Computed values

Compound & Space group & Case & Theory & Remark & Result & observed \\
\hline
Zr2NbAu & P4/mmm & - & LDA+SOC & doubtful: it includes the strain energy of another functional's geometry & formation energy from the elements -0.3 eV atom⁻¹ & - \\
ZrHfNiSi3 & Amm2, no. 38 & - & r2SCAN+rVV10 & - & DOS within ~0.2 eV of E$_F$ 0.545 states/eV per atom & - \\
tin(IV) hydride (SnH$_4$) & C2/c & - & HSE06+D3 & doubtful: two programs disagree under rVV10 & cell length b 4.646 Å & a = 8.874, b = 4.547, c = 8.757 Å (5 K, neutron powder diffraction, on the paper's own axes) \\
L12 Ni$_3$Ge & - & (111) plane strained biaxially by -4.5% & DFT-LDA & - & lowest zone-center optical phonon frequency (negative if imaginary) 166.3 1/cm & - \\